Computed values

[r²SCAN] Ba3ScBi2O9 (barium scandium bismuth oxide) (space group P-3m1): enthalpy of formation = -2.46 eV/atom
[rVV10] C14H16Cu2N8S4 (space group P-1), at 1 gigapascals (remark: without LO-TO splitting): ω_max(Γ) = 3465 cm-1
[r²SCAN] intermetallic Co2AuSn (space group P4/mmm), (100) plane strained biaxially by +2%: net magnetization = 0.81 μ_B/atom
[TPSS] Nb2RuIrO8 (niobium ruthenium iridium oxide) (space group Imm2), +1.5% biaxial strain parallel to (001), zero out-of-plane strain: mean density of states in a window of roughly ±0.4 eV centred on E_F = 0.248 states/eV per atom, spin polarization near E_F = -32.14 %, maximum local spin moment = 0.645 Bohr magnetons
[HSE06+D3] iodine trichloride (ICl3) (space group P-1), at 1.5 gigapascals: cell parameter a = 5.337 angstrom, cell parameter along the b axis = 5.645 angstrom, unit-cell parameter c = 8.185 angstrom, density ρ = 3.397 g/cm^3, mean nearest-neighbour distance = 2.423 angstrom, minimum first-shell distance around I = 2.332 angstrom [experiment: ICl3 (P-1): a = 5.48 Å (X-ray diffraction, on the paper's own axes); ICl3 (P-1) at ambient pressure: density = 3.202 g/cm³]
[r²SCAN] Sr2Cu2Al (space group R-3m), +2.4% biaxial strain in the (0001) plane: calculated band gap = 0.00 eV
[r2SCAN+rVV10] Co2HfSi2 (cobalt hafnium silicide) (space group I4/mmm): calculated band gap = 0.00 eV
[LDA] VWS3Se (space group P3m1), at 4 gigapascals: net magnetization = 0.04 μ_B/atom